Computed values

When α-AuO₂F₆ (at 8 GPa) is calculated with r2SCAN+D3(BJ) (remark: doubtful: two programs disagree under rev-vdW-DF2), the length of lattice vector b is 4.652 Å, the shortest O–neighbor distance in the first coordination shell is 1.162 Å and the distance from oxygen to the furthest atom in its first coordination sphere is 1.162 Å. In experiments on AuO2F6 (P-1), a = 4.935, b = 4.98, c = 5.013 Å (single crystal, 151 K, single-crystal X-ray diffraction, on the paper's own axes).
We ran DFT (PBE) on a sheet of MoS3 (remark: doubtful) and found that its length of lattice vector b is 6.863 Å.
We ran rev-vdW-DF2 on SeBr (Aea2) (remark: doubtful) and found that its length of lattice vector b is 6.379 Å and its unit-cell parameter c is 4.725 Å. Measurements on it find a = 14.069, b = 6.744, c = 5.309 Å (diffraction, on the paper's own axes).
When NaFeO2 (C2/m) is calculated with DFT (PBEsol) (remark: doubtful), the length of lattice vector b is 2.951 Å, the mean nearest-neighbour (NN) spacing is 2.090 Å, the shortest O–neighbor distance in the first coordination shell is 2.002 Å and the distance from oxygen to the furthest atom in its first coordination sphere is 2.095 Å.
When LiO₄Cl (Cmcm) is calculated with DFT (PBEsol) (remark: doubtful), the length of lattice vector b is 7.203 Å.
We ran DFT (PBE) on Ba2Ir2N3F3 (Fmm2) (remark: doubtful) and found that its length of lattice vector b is 13.74 Å.
When WMoO6 (P21) (+2.25% uniaxial strain along [100]) is calculated with DFT (r2SCAN) (remark: doubtful: the cells may differ in a second way, such as a distortion that only some of them made, so their differences needn't come from the stated change), the length of lattice vector b is 7.528 Å, the unit-cell parameter c is 7.330 Å and the average strain perpendicular to the loading direction is -0.746 %.
When PtZnSe₂ (C2/m) is calculated with DFT (PBE), the length of lattice vector b is 3.740 Å, the unit-cell parameter c is 6.863 Å, the density is 8.027 g/cm³, the mean nearest-neighbour (NN) spacing is 2.436 Å and the lattice angle β of the conventional cell is 116.4 deg.
We ran rev-vdW-DF2 on CuO₂ (Cmcm) (at 20 GPa) and found that its length of lattice vector b is 9.069 Å and its density is 6.355 g/cm³.
We ran DFT (PBEsol) on a sheet of GeS (remark: doubtful) and found that its length of lattice vector b is 4.004 Å.
When SnSi₂O₆ (C222) is calculated with DFT (PBEsol) (remark: doubtful), the length of lattice vector b is 9.554 Å.
We ran DFT (PBE) on alpha-NaOH (Cmcm) (-4.5% uniaxial strain along [010]) (remark: doubtful) and found that its length of lattice vector b is 10.95 Å. In the lab, NaOH (Cmcm) shows b = 11.378 Å (294 K, X-ray diffraction, on the paper's own axes).